## Ta2CN (space group Imm2)
PET-OMat-S (machine-learned potential) results
volume: 11 Å³ per atom

## YLa3C (space group Pm-3m)
PBE results
electronic density of states near the Fermi level (within about 0.2 eV): 1.599 states/eV per atom

## TlSbPF (space group R3m), -1.5% uniaxial strain along [1-100]
rev-vdW-DF2 results
volume: 24 Å³ per atom

## Ru3LiSi2 (space group P6/mmm)
SevenNet-l3i5 (machine-learned potential) results
E_form: -0.2 eV atom⁻¹

## wurtzite GaP (space group P63mc), +0.5% uniaxial strain along [11-20]
GFN1-xTB (tight binding) results
elastic strain energy: 0.178 meV per atom
uniaxial tensile stress (negative in compression): 0.510 GPa

## ordered Ba0.5Sr0.5Au5 (space group P6/mmm), uniaxially strained by -1.6% along [0001]
PBEsol results
remark: doubtful: the k-mesh, or the interpolation on it, may be too coarse
elastic strain energy: 2.790 meV per atom
uniaxial tensile stress (negative in compression): -1.821 GPa

## Ca4As2S (space group P3m1)
SevenNet-0 (machine-learned potential) results
frequency of the lowest Γ-point optical mode (negative values denote imaginary frequencies): 42.46 cm⁻¹

## Co2SSb2O (space group Pm), -1.5% biaxial strain in the (010) plane
PBE results
volume: 16 Å³ per atom

## FeMg3B8 (space group Cmmm), (001) biaxial strain, ε = +1%
r2SCAN results
electronic density of states near the Fermi level (within about 0.4 eV): 0.269 states/eV per atom
degree of spin polarisation around EF: -13.85 %
maximum site-projected spin moment: 2.999 Bohr magnetons

## sodium nickel dioxide (NaNiO2) (space group P21/c)
AM05 results
magnetic moment per atom: 0.2 μB per atom

## monoclinic GaAlO3
PBEsol results
remark: doubtful: it includes the strain energy of another functional's geometry
E_form: -2.5 eV atom⁻¹

## SnWS3Se (space group P3m1)
PBE results
remark: doubtful: it includes the strain energy of another functional's geometry
E_form: -0.2 eV atom⁻¹

## 4H-copper
PBE results
N(EF): 0.301 states/eV per atom
mean Fermi speed: 9.778 10⁵ m/s

## BeO (space group P42/mnm), -1% biaxial strain in the (001) plane
PBE results
volume: 7 Å³ per atom
expt.: unstrained BeO (P42/mnm): volume 6.97 Å³/atom (diffraction)

## CoIrSi4 (space group P4/mmm)
PBE results
E_form: -0.5 eV atom⁻¹

## ordered ZnS0.5Te0.5 (space group P3m1)
PBEsol results
frequency of the lowest Γ-point optical mode (negative values denote imaginary frequencies): 52.11 cm⁻¹

## CuLuPI (space group P3m1)
PET-OMat-S+D3(BJ) (machine-learned potential) results
remark: without LO-TO splitting
top zone-centre optical mode: 383 cm⁻¹

## Cr3MnS4 (space group P2/m)
LDA results
remark: not the ground state
electronic density of states near the Fermi level (within about 0.2 eV): 0.970 states/eV per atom
degree of spin polarisation around EF: -7.66 %
maximum site-projected spin moment: 2.273 Bohr magnetons

## MgZnO2 (space group R-3m), +2.4% biaxial strain in the (0001) plane
optB88-vdW results
theoretical Eg^dir: 2.680 eV
expt.: MgZnO2 (alloy, P63mc): band gap 4.5 eV (film)

## GaAgCaSb2 (space group P3m1)
SCAN results
electronic density of states near the Fermi level (within about 0.2 eV): 0.276 states/eV per atom

## Li2ScAlO4 (space group P-3m1)
r2SCAN results
direction-averaged hole mass mh (harmonic mean): 1.109 m0

## K2Cs (space group P63/mmc), (0001) in-plane biaxial strain of -3%, no out-of-plane cell relaxation
MACE-MPA-0 (machine-learned potential) results
elastic strain energy: 6.695 meV per atom
mean in-plane stress σ∥ (positive = tensile): -0.410 GPa

## In2GaSb3 (space group Cc), -1% biaxial strain in the (010) plane
r2SCAN results
theoretical bandgap energy: 0.2 eV

## PtRu7 (space group Im-3m)
PBEsol results
E_form: 0.6 eV atom⁻¹

## Ga5PAs4 (space group R3m), +1.5% biaxial strain in the (0001) plane
PBE results
theoretical bandgap energy: 0.5 eV
expt.: unstrained GaP0.2As0.8 (alloy, F-43m): band gap 1.65 eV (300 K, direct, electroreflectance)

## rhombohedral tetraaluminium tricarbide, uniaxially strained by +3% along [0001]
HSE06 results
theoretical bandgap energy: 2.1 eV
expt.: unstrained Al4C3 (R-3m): band gap 2.3 eV (single crystal, optical absorption)

## WPI, sheet, -3% biaxial strain in its plane
MACE-MPA-0 (machine-learned potential) results
elastic strain energy: 23.45 meV per atom
mean in-plane 2D stress (positive = tensile): -3.623 N/m

## Al3Mg2La (space group P6/mmm), using the LaPd2Al3 cell parameters
MACE-MPA-0 (machine-learned potential) results
Hill shear modulus: 60.12 GPa
VRH-averaged elastic modulus E: 151.8 GPa
elastic tensor component C11: 155.8 GPa
elastic tensor component C12: 54.29 GPa
elastic tensor component C13: 82.21 GPa
elastic tensor component C33: 245.8 GPa

## Hf3S4Se2, 2D sheet
HSE06@PBE results
theoretical bandgap energy: 1.6 eV

## HfCe2O6 (space group Immm), uniaxially strained by +3% along [100]
PBEsol results
direction-averaged hole mass mh (harmonic mean): 1.569 m0
elastic strain energy: 6.410 meV per atom
uniaxial tensile stress (negative in compression): 5.729 GPa

## HfZrGe2O8 (space group P2), +0.5% biaxial strain in the (100) plane
PBEsol results
volume: 12 Å³ per atom

## Al2Ga4P3As3 (space group P3m1), uniaxially strained by -0.5% along [11-20]
r2SCAN+D3(BJ) results
direction-averaged hole mass mh (harmonic mean): 0.273 m0